## SrTiNi2Zn (Amm2)
PET-OMat-S (machine-learned potential) results
lowest zone-centre optic mode frequency (negative when imaginary): 70.96 cm-1

## ScCu2GaO4 (C2/m)
PBEsol results
mass density: 5.372 g/cc
average nearest-neighbor distance: 1.883 Å
lattice parameter a: 11.53 Å
lattice parameter b: 3.095 Å
c-axis length: 5.366 Å
cell angle beta (conventional cell): 99.16 degrees

## CsK2Ni2O4 (Cmcm)
PBE+U results
net magnetic moment μ: 0.11 μB per atom

## Rb4Mn3CuF12 (Amm2)
r2SCAN results
largest local magnetic moment (spin contribution): 4.610 Bohr magnetons

## PbZnSeTe (R3m)
SevenNet-l3i5 (machine-learned potential) results
volume per atom: 29.8 Å3/atom

## V2Rh2Pd (Cmcm)
PBE results
lattice parameter a: 13.76 Å
lattice parameter b: 4.705 Å
c-axis length: 4.363 Å

## Sc5AlIn2N8 (P2), -2.25% biaxial strain in the (001) plane
PBE results
harmonic mean of the directional hole effective masses: 0.520 m_0

## NaCl-type zinc telluride
CHGNet 0.3.0 (machine-learned potential) results
volume per atom: 24.2 Å3/atom
expt.: ZnTe (F-43m): volume = 28.22 Å³/atom (diffraction)

## CoHfF6 (Fm-3m)
r²SCAN+rVV10 results
ΔEf: -3.30 eV per atom

## ZrTiO4 (Pmmm), +1% uniaxial strain along [001]
PET-MAD-S 1.6 (machine-learned potential) results
energy difference ΔE with respect to the unstrained lattice: 1.348 meV/atom
axial stress under uniaxial loading (tensile positive): 3.694 GPa

## LuRu3B2 (P6/mmm), +1.5% biaxial strain in the (0001) plane
WC results
density of states within about 0.2 eV of the Fermi energy: 0.641 states/eV per atom

## AlMoCo6 (P-6m2), -1.6% biaxial strain in the (11-20) plane
PBE results
calculated E_gap: 0.00 eV

## ScMnBC (P4mm)
PBEsol results
density of states within about 0.2 eV of the Fermi energy: 0.707 states/eV per atom
electron spin polarization in an energy window around EF: 14.74 %
largest local magnetic moment (spin contribution): 1.167 Bohr magnetons

## Mg2Pd3O8 (P6_3mc)
PET-OMAD-S (machine-learned potential) results
remark: without LO-TO splitting
top zone-centre optical mode: 662 cm-1

## PbSn9 (C2)
PET-OMat-S (machine-learned potential) results
lowest zone-centre optic mode frequency (negative when imaginary): 34.33 cm-1

## ScHg3C (Pm-3m)
LDA (VWN) results
density of states within about 0.2 eV of the Fermi energy: 0.556 states/eV per atom

## Sr3PCl3 (Pm-3m)
PBE results
harmonic mean of the directional hole effective masses: 0.416 m_0

## ordered GaP0.75As0.25 (Amm2)
PBEsol results
remark: without LO-TO splitting
top zone-centre optical mode: 356 cm-1

## W2CuAl5 (P4/mmm), +1.6% biaxial strain in the (110) plane, other dimensions held
PBE results
remark: doubtful
density of states within about 0.2 eV of the Fermi energy: 0.130 states/eV per atom
mean in-plane stress σ∥ (positive = tensile): 6.055 GPa

## 3C-SiC (F-43m)
PET-OMat-S (machine-learned potential) results
remark: doubtful: it includes the strain energy of another functional's geometry
energy relative to the P-6m2 phase: -497.7 meV/atom

## CrNbCSi (R3m)
LAK results
density of states within about 0.2 eV of the Fermi energy: 0.387 states/eV per atom
average Fermi velocity: 4.846 10⁵ m/s
electron spin polarization in an energy window around EF: -12.47 %
largest local magnetic moment (spin contribution): 2.184 Bohr magnetons

## CuSbCl4 (P2/m)
vdW-DF2 results
remark: doubtful
harmonic mean of the directional hole effective masses: 2.190 m_0

## BiSbCr2O6 (R3)
HSE06 results
net magnetic moment μ: 0.60 μB per atom

## Cu2CoPtAl4 (Cmmm), -1% biaxial strain in the (100) plane
PBEsol results
volume per atom: 12.8 Å3/atom